Calculations on CsTi₃Bi₅ [P6/mmm] with r2SCAN+rVV10 yield a bulk modulus of 32 GPa. With r2SCAN+D3, we obtain for L12 CoPt₃ a bulk modulus of 255 GPa. With r2SCAN, Reuss's bound, as under hydrostatic pressure, we obtain for NiCr2O4 [Fd-3m] a bulk modulus of 181 GPa. As measured, NiCr2O4 (I41/amd) has a bulk modulus of 183 GPa (powder, 300 K, synchrotron XRD in helium-loaded diamond-anvil cell). Calculations on otavite (CdCO₃) [R3̄c] with HSE06, Reuss's bound, as under hydrostatic pressure yield a bulk modulus of 95 GPa. When it is measured, the bulk modulus is 97 GPa. With r2SCAN+rVV10, we obtain for AlB2-type VB2 [P6/mmm] a bulk modulus of 300 GPa. In experiments on it, the bulk modulus is 262 GPa (high-pressure X-ray diffraction). Calculations on diamond-cubic Ge [Fd3̄m] with HSE06+D3 yield a bulk modulus of 79 GPa. Experiment gives it a bulk modulus of 76 GPa (isotropic aggregate from single-crystal data). Calculations on stibnite Sb₂S₃ with r2SCANh, Reuss's bound, as under hydrostatic pressure yield a bulk modulus of 16 GPa. Measurements on it find a bulk modulus of 26.9 GPa (pressure-volume equation of state). Calculations on SmScO3 [Pnma] with r2SCAN+D4 yield a bulk modulus of 180 GPa.